Pd2HgCoO4 (C2/m) was studied in revTPSS, where its calculated bandgap equals 0.00 eV.
InGaN2 (P63mc) was studied in DFT (PBE) (remark: doubtful: the gap is so narrow that the bands may be crossed or inverted), where its calculated minimum direct band gap equals 0.072 eV. In experiments on In0.5Ga0.5N (alloy, wurtzite, P63mc), the band gap is 1.75 eV (film, 295 K, optical absorption).
A sheet of Ge2SeTe was studied in DFT (r2SCAN), where its E<sub>vac</sub> − E<sub>VBM</sub> equals 4.32 eV.
Within DFT-LDA, La<sub>2</sub>Sc<sub>2</sub>Si<sub>3</sub> (P-6m2, no. 187) (P = 1.5 GPa) is found to have a volume of 26.7 Å^3/atom.